Simulation summary

Q: What does PBE give for CoCO3 (R-3c) (-1.5% uniaxial strain along [0001]) (remark: without LO-TO splitting)?
A: The ω_max(Γ) is 1337 cm⁻¹.

Q: What does PBE+D3(BJ) give for trigonal PtS2 (P-3m1) (remark: without LO-TO splitting)?
A: The ω_max(Γ) is 330 cm⁻¹.
In the lab, PtS2 (P-3m1) shows a highest zone-centre phonon of 343 cm⁻¹ (film, Raman).

Task: estimate the LDA result for CdI2-type HfSe2 (biaxially strained by +1% in the (0001) plane) (remark: without LO-TO splitting).
Answer: ω_max(Γ) 215 cm⁻¹

Q: What does PBEsol give for CaMg2PBi (P3m1) (remark: without LO-TO splitting)?
A: The ω_max(Γ) is 292 cm⁻¹.